Calculated properties

When TiMnCo3Ge [P3m1] is calculated with r2SCAN meta-GGA, the calculated bandgap energy is 0.00 eV.
In experiments on Sr3SiO5 (P4/ncc), the volume is 14.32 Å³/atom (diffraction). We ran r2SCAN meta-GGA on Sr3SiO5 [P4/ncc] and found that its cell volume per atom is 14.5 Å³ per atom.
We ran r2SCAN+rVV10 on BaAg2Se2 [P-3m1] and found that its E_form is -1.03 eV per atom.
We ran HSE06 hybrid DFT on Mg2ScSbO6 [R3] and found that its calculated bandgap energy is 5.82 eV.
We ran r2SCAN+rVV10 on LiBa2AgTe4 [P-4m2] and found that its E_form is -1.28 eV per atom.
We ran r2SCAN meta-GGA on Na4UO5 [I4/m] and found that its cell volume per atom is 13.0 Å³ per atom.
When LiNb2Pd2 [I4/mmm] is calculated with r2SCAN meta-GGA, the calculated density is 8.77 g/cm³, the formation energy with respect to competing phases is 3 meV atom⁻¹, the cohesive energy (E_coh) is 4.84 eV per atom and the Fermi-level density of states is 0.57 per eV per atom.
We ran r2SCAN+rVV10 on Ba2SrHg2 [P4/mbm] and found that its solar absorptivity of a planar surface is 38 %, its Q_LSP (−ε′/ε″) at 555 nm is 1.04, its reflectance at 555 nm is 62 %, its visible light transmittance of a film 10 nm thick is 50 %, its difference in reflectivity between polarization directions at a wavelength of 555 nm is 9 points and its median-to-maximum ratio of the plasma frequencies along the three principal axes is 0.94.
As measured, NaAlSe2 (C2/c) has a volume of 24.88 Å³/atom (diffraction). When NaAlSe2 [Pna21] is calculated with r2SCAN meta-GGA, the cell volume per atom is 26.5 Å³ per atom.
We ran HSE06 hybrid DFT on MgGa2S4 [I-42m] and found that its calculated minimum direct energy gap is 3.28 eV.
When CsLi2AcF6 [Fm-3m] is calculated with r2SCAN meta-GGA, the calculated density is 6.35 g/cm³, the formation energy with respect to competing phases is 146 meV atom⁻¹ and the cohesive energy (E_coh) is 4.80 eV per atom.
When BaZn2O3 [Cmc21] is calculated with r2SCAN meta-GGA, the cell volume per atom is 14.9 Å³ per atom.
We ran r2SCAN meta-GGA on Ba2HfSi2O8 [P4bm] and found that its magnetic moment is 0.00 μ_B/atom.
We ran r2SCAN meta-GGA on MoTc2Si [Fm-3m] and found that its r2SCAN electron-phonon resistivity at 300 K in the lowest-resistivity direction is 28.23 micro-ohm cm, its resistivity anisotropy ρ_max/ρ_min (r2SCAN) is 1, its r2SCAN electron-phonon resistivity at 77 K in the Ziman approximation is 3.86 micro-ohm cm, its temperature coefficient of the phonon-limited resistivity at 300 K in r2SCAN is 0.37 % per K, its τ_Drude (300 K, r2SCAN) is 8.9 fs and its Drude plasma frequency calculated with r2SCAN is 4.41 eV.
When Bi4SiO4(CO3)4 [I-42d] is calculated with HSE06 hybrid DFT, the calculated bandgap energy is 5.49 eV.
We ran PBE, from the Fermi surface on LaIrB [P21/c] and found that its average plasma frequency is 1.96 eV.
When Rb3Au3Sb2 [R-3m] is calculated with r2SCAN+rVV10, the maximum eigenvalue of the hole effective-mass tensor is 0.79 mₑ, the VB1–VB2 splitting at the VBM is 0.40 eV, the minimum CB to CB+1 separation ΔE_min around the CBM is 0.63 eV and the minimum VB1–VB2 splitting over states near the VBM is 0.13 eV.
We ran r2SCAN+rVV10, averaged at 300 K on Cs2AgSbI6 [I4/m] and found that its avg. mh* is 0.35 mₑ.
When Te2Cl [C2/m] is calculated with r2SCAN+D4, the cell volume per atom is 32.4 Å³ per atom.
When ZrTeS [P-3m1] is calculated with r2SCAN+rVV10, the cell volume per atom is 26.6 Å³ per atom.
We ran r2SCAN meta-GGA on RbAlW2O8 [P-3m1] and found that its cell volume per atom is 16.8 Å³ per atom.
We ran r2SCAN+rVV10 on Ba2ZnI2Cl4 [Fmm2] and found that its E_form is -2.07 eV per atom.
We ran r2SCAN+rVV10 on KNaLuF5 [C2221] and found that its cell volume per atom is 14.5 Å³ per atom.
When SrPtGe [P213] is calculated with r2SCAN meta-GGA, the cell volume per atom is 24.2 Å³ per atom.
We ran G0W0 from r2SCAN on Y2CBr2 [R-3m] (start: r²SCAN) and found that its minimum direct gap from r²SCAN-based G₀W₀ is 1.83 eV and its difference between the direct and fundamental band gaps (G0W0 from r2SCAN) is 0.01 eV.
We ran time-dependent r2SCAN on TcIr2 [Cmcm] and found that its main EELS peak energy (TDDFT) is 31.5 eV.
When BiSI (paraelectric phase I, Pnma) is measured, the density is 6.6 g/cm³. We ran r2SCAN+rVV10 on BiSI [P3m1] and found that its calculated density is 6.23 g/cm³, its formation energy with respect to competing phases is 44 meV atom⁻¹ and its cohesive energy (E_coh) is 2.82 eV per atom.
When Sr4GeS5 [P21/m] is calculated with r2SCAN meta-GGA, the magnetic moment is 0.00 μ_B/atom.
When BiC2O3 [C2/m] is calculated with HSE06 hybrid DFT, the calculated minimum direct energy gap is 3.76 eV.
As measured, K2Zr3OF12 (R-3m) has a volume of 13.69 Å³/atom (diffraction). We ran r2SCAN meta-GGA on K2Zr3OF12 [R-3m] and found that its cell volume per atom is 13.6 Å³ per atom.
When CuInSi4As4 [P1] is calculated with HSE06 hybrid DFT, the calculated bandgap energy is 1.23 eV.
We ran anisotropic Eliashberg theory in r2SCAN on SrPtAl2 [Cmcm] and found that its anisotropic Eliashberg Tc (r2SCAN) is 0.2 K.